Calculated properties

DFT (r2SCAN) predicts that Cu₅Pd₆S in Immm has a unscreened plasma energy of free electrons of 3.18 eV, a least unscreened plasma energy over polarisations of 2.91 eV, a plasmonic quality −ε1/ε2 at 633 nm of 0.28, a sunlight absorbed by an opaque piece of 38 %, a daylight through a 10 nm film of 25 % and a width of hyperbolic range of 0.00 eV.
DFT (r2SCAN) gives Zn₆LaSr₂ in P6/mmm a unscreened plasma energy of free electrons of 4.32 eV, a least unscreened plasma energy over polarisations of 4.04 eV, a lowest plasmon of 11.09 eV, a plasmonic quality −ε1/ε2 at 633 nm of 1.3, a sunlight absorbed by an opaque piece of 29 % and a daylight through a 10 nm film of 46 %.
DFT (r2SCAN) gives FeCeSiN in P4/nmm a unscreened plasma energy of free electrons of 2.23 eV, a least unscreened plasma energy over polarisations of 1.63 eV, a lowest plasmon of 15.16 eV, a sunlight absorbed by an opaque piece of 56 %, a daylight through a 10 nm film of 34 % and a width of hyperbolic range of 0.00 eV.
DFT (r2SCAN) gives Ca2TaPt4Ga3 in P-4m2 a unscreened plasma energy of free electrons of 2.44 eV, a least unscreened plasma energy over polarisations of 1.28 eV, a lowest plasmon of 13.78 eV, a plasmonic quality −ε1/ε2 at 633 nm of 0.16, a sunlight absorbed by an opaque piece of 43 % and a daylight through a 10 nm film of 25 %.
DFT (r2SCAN) predicts that ReLaBa₂O₆ in Fm3̄m has a unscreened plasma energy of free electrons of 1.84 eV, a lowest plasmon of 0.89 eV, a width of clear window above plasmon of 2.49 eV, a sunlight absorbed by an opaque piece of 83 %, a daylight through a 10 nm film of 95 % and a mean interband ε2 from 800 to 2500 nm of 0.07.
DFT (r2SCAN) gives Ru₃NbTi₂ in P4/mmm a unscreened plasma energy of free electrons of 4.00 eV, a least unscreened plasma energy over polarisations of 2.80 eV, a lowest plasmon of 10.82 eV, a sunlight absorbed by an opaque piece of 41 %, a daylight through a 10 nm film of 11 % and a width of hyperbolic range of 0.00 eV.
DFT (r2SCAN) gives ZrNi2B2 in I4/mmm a unscreened plasma energy of free electrons of 4.87 eV, a least unscreened plasma energy over polarisations of 3.87 eV, a lowest plasmon of 10.24 eV, a plasmonic quality −ε1/ε2 at 633 nm of 0.35, a sunlight absorbed by an opaque piece of 37 % and a daylight through a 10 nm film of 31 %.
DFT (r2SCAN) gives Zn₂Ir₄FeGe in P4/mmm a unscreened plasma energy of free electrons of 4.57 eV, a least unscreened plasma energy over polarisations of 4.09 eV, a lowest plasmon of 20.19 eV, a sunlight absorbed by an opaque piece of 46 %, a daylight through a 10 nm film of 20 % and a width of hyperbolic range of 0.00 eV.
DFT (r2SCAN) gives CuPt₂NiSc₂ in Ibam a unscreened plasma energy of free electrons of 3.24 eV, a least unscreened plasma energy over polarisations of 3.06 eV, a lowest plasmon of 10.10 eV, a sunlight absorbed by an opaque piece of 40 %, a daylight through a 10 nm film of 17 % and a width of hyperbolic range of 0.00 eV.
DFT (r2SCAN) gives SnAu₁₄Ag in P4/mmm a unscreened plasma energy of free electrons of 6.85 eV, a least unscreened plasma energy over polarisations of 6.77 eV, a plasmonic quality −ε1/ε2 at 633 nm of 1.9, a sunlight absorbed by an opaque piece of 23 %, a daylight through a 10 nm film of 47 % and a width of hyperbolic range of 0.00 eV.
DFT (r2SCAN) predicts that Pd₇Ta in I4/mmm has a unscreened plasma energy of free electrons of 3.94 eV, a least unscreened plasma energy over polarisations of 3.74 eV, a lowest plasmon of 8.64 eV, a plasmonic quality −ε1/ε2 at 633 nm of 0.34, a sunlight absorbed by an opaque piece of 35 % and a daylight through a 10 nm film of 16 %.
DFT (r2SCAN) gives In₂Zn₁₅Ca₂ in R3̄m a unscreened plasma energy of free electrons of 4.64 eV, a least unscreened plasma energy over polarisations of 4.49 eV, a lowest plasmon of 11.83 eV, a plasmonic quality −ε1/ε2 at 633 nm of 0.41, a sunlight absorbed by an opaque piece of 27 % and a daylight through a 10 nm film of 11 %.
DFT (r2SCAN) predicts that Zr2B in R3m has a unscreened plasma energy of free electrons of 3.28 eV, a least unscreened plasma energy over polarisations of 1.82 eV, a lowest plasmon of 17.82 eV, a plasmonic quality −ε1/ε2 at 633 nm of 0.21, a sunlight absorbed by an opaque piece of 41 % and a daylight through a 10 nm film of 26 %.
DFT (r2SCAN) predicts that Al₄AgCu₈ in Pmm2 has a unscreened plasma energy of free electrons of 5.70 eV, a least unscreened plasma energy over polarisations of 3.96 eV, a lowest plasmon of 14.83 eV, a plasmonic quality −ε1/ε2 at 633 nm of 0.51, a sunlight absorbed by an opaque piece of 29 % and a daylight through a 10 nm film of 22 %.
r2SCAN+rVV10 predicts that GaHf₂Te in Cmcm has a unscreened plasma energy of free electrons of 3.32 eV, a least unscreened plasma energy over polarisations of 2.58 eV, a lowest plasmon of 17.75 eV, a sunlight absorbed by an opaque piece of 53 %, a daylight through a 10 nm film of 35 % and a width of hyperbolic range of 0.00 eV.
DFT (r2SCAN) predicts that Pt₆Ba₂SiP in R3̄m has a unscreened plasma energy of free electrons of 3.53 eV, a least unscreened plasma energy over polarisations of 2.16 eV, a lowest plasmon of 11.96 eV, a sunlight absorbed by an opaque piece of 48 %, a daylight through a 10 nm film of 28 % and a width of hyperbolic range of 0.00 eV.
r2SCAN+rVV10 gives 1T-TiSe₂ a unscreened plasma energy of free electrons of 1.64 eV, a least unscreened plasma energy over polarisations of 0.60 eV, a lowest plasmon of 7.00 eV, a plasmonic quality −ε1/ε2 at 633 nm of 0.24, a sunlight absorbed by an opaque piece of 58 % and a daylight through a 10 nm film of 54 %. Experimentally, it has a plasma energy of 0.992 eV (single crystal, in the basal plane, 300 K, Drude-Lorentz fit to infrared reflectance).
DFT (r2SCAN) gives MgYB in Cmcm a unscreened plasma energy of free electrons of 4.62 eV, a least unscreened plasma energy over polarisations of 3.69 eV, a lowest plasmon of 14.18 eV, a plasmonic quality −ε1/ε2 at 633 nm of 0.52, a sunlight absorbed by an opaque piece of 37 % and a daylight through a 10 nm film of 29 %.
DFT (r2SCAN) gives ZnTiHf in I4mm a unscreened plasma energy of free electrons of 3.89 eV, a least unscreened plasma energy over polarisations of 3.09 eV, a lowest plasmon of 15.31 eV, a sunlight absorbed by an opaque piece of 45 %, a daylight through a 10 nm film of 17 % and a width of hyperbolic range of 0.00 eV.
DFT (r2SCAN) predicts that Zn₃Ag₄MgCa₂ in P4̄m2 has a unscreened plasma energy of free electrons of 5.91 eV, a least unscreened plasma energy over polarisations of 5.62 eV, a lowest plasmon of 8.71 eV, a plasmonic quality −ε1/ε2 at 633 nm of 2.2, a sunlight absorbed by an opaque piece of 17 % and a daylight through a 10 nm film of 40 %.
DFT (r2SCAN) predicts that BaAu5Ga2 in Immm has a unscreened plasma energy of free electrons of 4.91 eV, a least unscreened plasma energy over polarisations of 4.07 eV, a lowest plasmon of 11.13 eV, a plasmonic quality −ε1/ε2 at 633 nm of 0.50, a sunlight absorbed by an opaque piece of 33 % and a daylight through a 10 nm film of 25 %.
DFT (r2SCAN) gives Y₆ON₅ in C2/m a unscreened plasma energy of free electrons of 3.94 eV, a lowest plasmon of 1.57 eV, a width of clear window above plasmon of 0.95 eV, a sunlight absorbed by an opaque piece of 59 %, a daylight through a 10 nm film of 92 % and a width of hyperbolic range of 0.00 eV.
r2SCAN+rVV10 predicts that HgInCl in I4/mmm has a unscreened plasma energy of free electrons of 2.41 eV, a least unscreened plasma energy over polarisations of 0.91 eV, a lowest plasmon of 0.87 eV, a width of clear window above plasmon of 0.66 eV, a sunlight absorbed by an opaque piece of 63 % and a daylight through a 10 nm film of 34 %.
DFT (r2SCAN) gives Ga₂RuY₆ in P6̄2m a unscreened plasma energy of free electrons of 2.00 eV, a lowest plasmon of 12.92 eV, a sunlight absorbed by an opaque piece of 46 %, a daylight through a 10 nm film of 32 %, a width of hyperbolic range of 0.00 eV and a mean interband ε2 from 800 to 2500 nm of 37.
DFT (r2SCAN) predicts that InHfY₂N in P4/mmm has a unscreened plasma energy of free electrons of 3.36 eV, a least unscreened plasma energy over polarisations of 3.19 eV, a lowest plasmon of 8.86 eV, a sunlight absorbed by an opaque piece of 50 %, a daylight through a 10 nm film of 21 % and a width of hyperbolic range of 0.00 eV.
DFT (r2SCAN) gives ScYB₄ in P6/mmm a unscreened plasma energy of free electrons of 5.28 eV, a least unscreened plasma energy over polarisations of 4.95 eV, a lowest plasmon of 18.69 eV, a sunlight absorbed by an opaque piece of 52 %, a daylight through a 10 nm film of 43 % and a width of hyperbolic range of 0.00 eV.
DFT (r2SCAN) gives SnFe₄Hf in F4̄3m a unscreened plasma energy of free electrons of 2.44 eV, a lowest plasmon of 17.70 eV, a plasmonic quality −ε1/ε2 at 633 nm of 0.05, a sunlight absorbed by an opaque piece of 42 %, a daylight through a 10 nm film of 19 % and a mean interband ε2 from 800 to 2500 nm of 40.
DFT (r2SCAN) predicts that AcAl2 in P6/mmm has a unscreened plasma energy of free electrons of 3.68 eV, a least unscreened plasma energy over polarisations of 3.24 eV, a lowest plasmon of 11.93 eV, a sunlight absorbed by an opaque piece of 50 %, a daylight through a 10 nm film of 23 % and a width of hyperbolic range of 0.00 eV.
DFT (r2SCAN) predicts that Au₂Cu₅Pt in I4/mmm has a unscreened plasma energy of free electrons of 6.90 eV, a least unscreened plasma energy over polarisations of 6.64 eV, a plasmonic quality −ε1/ε2 at 633 nm of 0.77, a sunlight absorbed by an opaque piece of 29 %, a daylight through a 10 nm film of 31 % and a width of hyperbolic range of 0.00 eV.
DFT (r2SCAN) gives Pt₉Nb₂Sc in P4/mmm a unscreened plasma energy of free electrons of 2.62 eV, a least unscreened plasma energy over polarisations of 1.78 eV, a lowest plasmon of 12.48 eV, a sunlight absorbed by an opaque piece of 42 %, a daylight through a 10 nm film of 11 % and a width of hyperbolic range of 0.00 eV.
DFT (r2SCAN) gives Rh₅ZrMg₄ in P4/mmm a unscreened plasma energy of free electrons of 5.22 eV, a least unscreened plasma energy over polarisations of 4.96 eV, a lowest plasmon of 14.44 eV, a plasmonic quality −ε1/ε2 at 633 nm of 0.25, a sunlight absorbed by an opaque piece of 38 % and a daylight through a 10 nm film of 32 %.
DFT (r2SCAN) predicts that ZnCoZrSc in F4̄3m has a unscreened plasma energy of free electrons of 3.77 eV, a lowest plasmon of 14.23 eV, a plasmonic quality −ε1/ε2 at 633 nm of 0.07, a sunlight absorbed by an opaque piece of 48 %, a daylight through a 10 nm film of 30 % and a mean interband ε2 from 800 to 2500 nm of 28.